* monoclinic In1 Ta4 (C2/m): PET-MAD-S 1.6 (machine-learned potential) formation energy per atom 0.03 eV atom⁻¹
* monoclinic Cu1 Nb1 Te2 (P2_1/m): SCAN+rVV10 theoretical energy gap 0.00 eV
* cubic Cr (Im-3m), Pb on a lattice site (Pb(Cr)), site fraction 1/32: PET-OMAD-S (machine-learned potential) substitutional energy 3.22 eV
* InAl3SbAs3 (P1): r2SCAN meta-GGA formation energy per atom -0.46 eV atom⁻¹
* Sr2Cu3O5 (Cmmm): SOGGA DOS within ~0.4 eV of EF 0.274 states/eV per atom
* CdSiP2 (I-42d): r2SCAN meta-GGA cell parameter a 5.697 Å, unit-cell edge length c 10.47 Å [expt.: a = 5.678, c = 10.423 Å (tetragonal)]
* BaMgAgGe2 (I-4m2), As substituting for Ge, 1 in 10: HSE06 hybrid DFT DOS within ~0.4 eV of EF 0.214 states/eV per atom
* trigonal Cr3 N1 (P312), neutral Cr vacancy (V(Cr)), N-rich environment, 24 atoms per supercell: HSE06 hybrid DFT (remark: doubtful: it includes the strain energy of another functional's geometry) E_f 1.31 eV
* Ga1 Pt1 Si1, (101) film, ~10 Å thick, indexed on the ordered crystal's axes, outermost Ga replaced by In: HSE06 hybrid DFT theoretical energy gap 0.00 eV
* Fe3Al2Si3 (P-1): DD-RSH-CAM theoretical largest Eg near the Fermi energy 0.844 eV, theoretical energy separation between the highest filled and lowest empty states 0.844 eV [expt.: band gap = 0.18 eV (polycrystal, Arrhenius plot of resistivity)]
* Co6Al5Ga3 (Pm): r2SCAN meta-GGA (remark: doubtful) mixing energy relative to Co3Ga4 and Co3Al4 in the R-3m structure -11.36 meV atom⁻¹
* triclinic Ir2 Mn1 Ni6(100) surface (P-1), d_slab = 8.6 Å: DFT (PBEsol) (remark: not the ground state) DOS within ~0.2 eV of EF 1.695 states/eV per atom, electron spin polarization in an energy window around EF -19.70 %, maximum spin magnetic moment on a single atom 2.742 μ_B
* B20 PdAl, Ir substituting for Al (Ir(Al)), site fraction 1/16: MS2 (remark: doubtful: it includes the strain energy of another functional's geometry) substitutional energy 2.92 eV
* rhombohedral Au5 Sn1 (R32), Co substituting for Sn (Co(Sn)), site fraction 1/4: r2SCAN meta-GGA (remark: doubtful) DOS within ~0.4 eV of EF 0.333 states/eV per atom, electron spin polarization in an energy window around EF -4.85 %
* trigonal Ag2 Ba1 In2 Mg1 (P-3m1): r2SCAN+SOC formation energy per atom -0.34 eV atom⁻¹
* orthorhombic Ag1 Au2(100) surface (Pnma), d_slab = 11.6 Å: r2SCAN meta-GGA mean nearest-neighbour distance 2.838 Å, film thickness (nucleus to nucleus) 10.17 Å, min. internuclear distance 2.805 Å